Computed values

BeO [Fm-3m] by HSE06 on r2SCAN+rVV10 geometries (remark: the rock-salt cell is probably only metastable; the structure is a saddle, not a minimum) → computed E$_g$ 10.31 eV [measured: BeO (wurtzite, P63mc): band gap = 10.6 eV]
Ce-doped tetragonal HfO$_2$ (P42/nmc) with 37.5% of the cation sites substituted, stress-free, one quasi-random Hf20Ce12O64 cell by HSE06 hybrid DFT (remark: not checked against measurements; the tetragonal cell is distorted, and is tetragonal only on average) → computed E$_g$ (counting any defect levels) 3.87 eV
layered-hexagonal GaN with zero layer buckling imposed, clamped to the wurtzite phase's (0001) plane at +3% biaxial strain by DFT (PBEsol) (remark: the same calculation in HSE06 missed its lab check) → computed E$_g$ 1.49 eV
vdW heterojunction of 1L PtS$_2$ on 1L GaS with antiparallel AbbA-BaC stacking order, sites lettered from the bottom, anions in capitals, strained to a common lattice by rev-vdW-DF2 with spin-orbit coupling (remark: not checked against measurements) → computed E$_g$ 1.40 eV
gallium-doped zinc blende Al$_{0.67}$Sc$_{0.33}$N, 8.33 at.% on the cation sublattice, stress-free, one quasi-random Al28Sc16Ga4N48 cell by HSE06 on r2SCAN+rVV10 geometries (remark: this method missed its lab check) → computed E$_g$ (counting any defect levels) 4.07 eV
wurtzite Al0.75Sc0.25N with Mg on 8.33% of the cation sites and Si on 8.33% of the cation sites, stress-free, one quasi-random Al28Sc12Si4Mg4N48 cell by HSE06 hybrid DFT (remark: this method missed its lab check) → computed E$_g$ (counting any defect levels) 4.03 eV
180° domain wall on the (100) plane of Pca2_1 Hf$_{0.5}$Zr$_{0.5}$O$_2$, with the tetragonal pattern kept and the polar layers in register, cations ordered in planes that alternate along a by r2SCAN+rVV10 (remark: not checked against measurements) → computed E$_g$ (of a single domain, on the supercell's k-mesh) 4.61 eV, computed E$_g$ (with the walls, on the supercell's k-mesh) 4.48 eV, VBM position relative to the single-domain VBM 0.04 eV, conduction-band edge shift relative to a single domain -0.09 eV
h-BN-like Al$_{0.75}$Sc$_{0.25}$N with 6.25% Ge and 2.08% compensating vacancies on the cation sublattice, constrained to be planar, stress-free, one quasi-random Al32Sc12Ge3N48 cell by HSE06 on r2SCAN+rVV10 geometries (remark: this method missed its lab check) → computed E$_g$ (counting any defect levels) 3.26 eV
anatase TiO2 with 1 Al for Ti and 1 interstitial H in 16 formula units, lowest arrangement found, stress-free, space group P1 by DD-PBE0 on r2SCAN+rVV10 geometries (remark: not checked against measurements) → computed E$_g$ 3.58 eV
AlN:Sc (8.33 cat%), layered hexagonal structure with the layers fixed flat, clamped to the wurtzite phase's (0001) plane at 0% biaxial strain, one quasi-random Al44Sc4N48 cell by HSE06 on r2SCAN+rVV10 geometries (remark: this method missed its lab check) → computed E$_g$ (counting any defect levels) 3.85 eV
wurtzite-type Al$_{0.67}$Sc$_{0.33}$N with boron substituted on 8.33% of the cation sites, (0001) film at -1% biaxial strain, one quasi-random Al28Sc16B4N48 cell, uniform polarization reversal through the layered hexagonal structure by HSE06 on r2SCAN+rVV10 geometries → computed E$_g$ (at the transition state) 2.58 eV
Pca2_1 Hf$_{0.5}$Zr$_{0.5}$O$_2$:W with 12.5% W and 6.25% charge-compensating vacancies, both on the cation sublattice, stress-free, one quasi-random Zr14Hf12W4O64 cell, lowest unconstrained path found for polarization reversal in 32 formula units by HSE06 on r2SCAN+rVV10 geometries (remark: the polar phase is strongly distorted) → computed E$_g$ (at the transition state) 3.76 eV